Computed values

CsTbCdSe₃ in Cmcm was studied in B3LYP (remark: 4f levels left out), where its theoretical VBM–CBM gap equals 3.3 eV. As measured, CsTbCdSe3 (Cmcm) has a band gap of 2.67 eV (single crystal, (010) face).

Within HSE06, bismuth zinc oxyborate in Pba2 is found to have a theoretical VBM–CBM gap of 3.8 eV. When Bi2ZnB2O7 (phase not stated) is measured, the band gap is 3.03 eV.

Sr₃Cu₂Sc₂O₅S₂ in I4/mmm (on the r2SCAN structure) was studied in HSE06 with spin-orbit coupling, where its theoretical VBM–CBM gap equals 3.1 eV. As measured, it has a band gap of 3.1 eV.

tin tetrafluoride in I4/mmm was studied in r2SCAN, corrected for spin-orbit coupling, where its theoretical VBM–CBM gap equals 4.2 eV.

Within r2SCAN+rVV10, indium orthovanadate in Cmcm is found to have a theoretical VBM–CBM gap of 3.6 eV.

Within PBE0, spinel iron thiochromite in Fd3̄m is found to have a theoretical VBM–CBM gap of 2.5 eV.

magnesium sulphide in F4̄3m was studied in r2SCANh, where its theoretical VBM–CBM gap equals 4.7 eV.

cadmium tin diphosphide chalcopyrite (on the r2SCAN+rVV10 structure) was studied in G₀W₀@r2SCAN, where its theoretical VBM–CBM gap equals 1.2 eV. Experiment gives it a band gap of 1.17 eV (chalcopyrite, direct, lowest interband transition A).

Within SCAN, Pb₃Bi(PO₄)₃ in Cc is found to have a theoretical VBM–CBM gap of 4.1 eV.

potassium trihydrogen selenite in Pbcn (on the r2SCAN+rVV10 structure) was studied in PBE0, where its theoretical VBM–CBM gap equals 6.8 eV. Experiment gives it an optical gap of 4.88 eV (single crystal, 293 K, optical absorption edge).

Within r2SCANh, wolframite-type manganese(II) molybdate is found to have a theoretical VBM–CBM gap of 2.2 eV.

Tl2Hg3Te4 in C2/c (on the r2SCAN+rVV10 structure) was studied in r2SCANh, where its theoretical VBM–CBM gap equals 1.4 eV. When it is measured, the optical gap is 0.9 eV (at an unstated temperature).

nickel thiophosphate in C2/m (on the r2SCAN+rVV10 structure) was studied in HSE06, where its theoretical VBM–CBM gap equals 3.0 eV. In experiments on NiPS3 (C2/m), the band gap is 1.6 eV (monoclinic, approximate).

Within r2SCAN+rVV10, green phase BaTm₂CuO₅ (remark: 4f levels left out) is found to have a theoretical VBM–CBM gap of 1.6 eV.

Within HSE06, antifluorite Rb2O in Fm-3m is found to have a theoretical VBM–CBM gap of 2.6 eV.

Ba3MgTa2O9 in P-3m1 was studied in PBE, where its theoretical VBM–CBM gap equals 3.4 eV.